Computed values

Q: What does PBE give for CrAuAg (space group Cmcm, #63)?
A: The energy of formation is 0.2 eV/atom.

Task: estimate the PBE result for LiF2H (space group R-3m, #166) (+1% (0001) biaxial strain).
Answer: lattice constant a 3.061 Å, lattice constant c 13.22 Å, density 2.134 g/cm³, mean distance to the nearest neighbour 1.376 Å, shortest distance from Li to its first shell of neighbours 2.058 Å and longest distance from Li to its first shell of neighbours 2.058 Å
Experiment gives unstrained LiF2H (CsCl2I type, R-3m) a = 3.003, c = 13.186 Å. Experiment gives unstrained LiF2H (R-3m) a density of 2.22 g/cm³.

Q: What does r2SCAN give for Sr5Co2Cr3O14 (space group P1, #1)?
A: The net moment is 0.2 μB/atom.

Task: estimate the PBEsol result for purple plague (AuAl2) (space group Fm-3m, #225).
Answer: volume 18 Å³/atom
When AuAl2 (Fm-3m) is measured, the volume is 18.00 Å³/atom (diffraction).

Task: estimate the PBEsol result for a sheet of CdGeI4.
Answer: lattice constant a 4.212 Å, lattice constant b 7.264 Å, mean distance to the nearest neighbour 2.976 Å and height between the outermost atoms 3.466 Å

Task: estimate the r2SCAN result for ordered InGa0.5Al0.5S3 (space group P-6m2, #187) (at a pressure of 1 GPa).
Answer: calculated band gap 0.9 eV

Q: What does SevenNet-l3i5 (machine-learned potential) give for ordered Ge0.375Si0.625 (space group Amm2, #38) (-1.6% uniaxial deformation along [010]) (remark: without LO-TO splitting)?
A: The top optical phonon is 438 cm-1.

Q: What does PBEsol give for AgCuPdSn (space group R3m, #160)?
A: The volume is 16 Å³/atom.